{"compound": "magnesium cadmium zinc telluride (Mg2Cd2ZnTe5)", "space_group": "I-4m2", "method": "PET-MAD-S 1.6 (machine-learned potential)", "bulk modulus [GPa]": 38}
{"compound": "La-Ag-Cu compound La2AgCu3", "space_group": "Pmm2", "method": "PET-OMat-S (machine-learned potential)", "bulk modulus [GPa]": 62}
{"compound": "Sc2SeTe", "space_group": "R-3m", "method": "DFT-PBEsol", "bulk modulus [GPa]": 79}
{"compound": "cobalt palladium silicide (CoPd3Si8)", "space_group": "Pm-3m", "method": "DFT-HSE06", "bulk modulus [GPa]": 155}
{"compound": "AgTaWMo", "space_group": "Pmmm", "method": "DFT-PBEsol", "bulk modulus [GPa]": 236}
{"compound": "SrCaMg4Si2Sn2", "space_group": "Amm2", "method": "PET-MAD-S 1.6 (machine-learned potential)", "bulk modulus [GPa]": 47}
{"compound": "GaB3AsBi3", "space_group": "Cm", "method": "DFT-PBEsol", "bulk modulus [GPa]": 77}
{"compound": "MoMgTeO6", "space_group": "P312", "method": "LDA+U", "bulk modulus [GPa]": 132}
{"compound": "hafnium tungsten zirconium silicide (HfW2ZrSi4)", "space_group": "Pm", "method": "DFT-PBEsol", "bulk modulus [GPa]": 190}
{"compound": "GaIn2Sb2As", "space_group": "P3m1", "method": "DFT-PBEsol", "bulk modulus [GPa]": 49}
{"compound": "Sc3Ru2Ga", "space_group": "P4/mmm", "method": "PET-OMat-S (machine-learned potential)", "bulk modulus [GPa]": 111}
{"compound": "Cd3MgS3Te", "space_group": "R3m", "method": "LC-ωPBE", "bulk modulus [GPa]": 61}
{"compound": "Ba4AlGaTe8", "space_group": "Pm", "method": "DFT-PBEsol", "bulk modulus [GPa]": 28}
{"compound": "silver indium telluride (AgInTe2)", "space_group": "P-4m2", "method": "PET-OMAD-S (machine-learned potential)", "bulk modulus [GPa]": 40, "experiment": "AgInTe2 (chalcopyrite, I-42d): bulk modulus 29.6 GPa"}
{"compound": "vanadium zinc selenide (VZnSe2)", "space_group": "P-4m2", "method": "rVV10", "bulk modulus [GPa]": 22}
{"compound": "Mg2SiTe4", "space_group": "I-42m", "method": "DFT-PBEsol", "bulk modulus [GPa]": 23}
{"compound": "ZnHfO3", "space_group": "R3c", "method": "SevenNet-l3i5 (machine-learned potential)", "bulk modulus [GPa]": 146}
{"compound": "LaAcCs2SeS3", "space_group": "Pm", "method": "DFT-PBEsol", "bulk modulus [GPa]": 37}
{"compound": "magnesium potassium zinc fluoride (MgK2ZnF6)", "space_group": "Fm-3m", "method": "SevenNet-l3i5 (machine-learned potential)", "bulk modulus [GPa]": 70}
{"compound": "rhombohedral BaTiO3", "space_group": "R3m", "system": "at 5 GPa", "method": "DFT-r2SCAN", "bulk modulus [GPa]": 152, "experiment": "BaTiO3 (rhombohedral perovskite, R3m): bulk modulus 124 GPa (175 K, high-pressure neutron powder diffraction)"}
{"compound": "Mg3Pt6CoNi2", "space_group": "C2/m", "method": "DFT-PBEsol", "bulk modulus [GPa]": 187}
{"compound": "Ta2VMo", "space_group": "Fm-3m", "method": "BLYP", "bulk modulus [GPa]": 200}
{"compound": "Ga3B2NAs4", "space_group": "R3m", "method": "PET-MAD-S 1.6 (machine-learned potential)", "bulk modulus [GPa]": 103}
{"compound": "Zn2Cd4SeS3Te2", "space_group": "C2", "method": "Stillinger-Weber (force field)", "bulk modulus [GPa]": 60}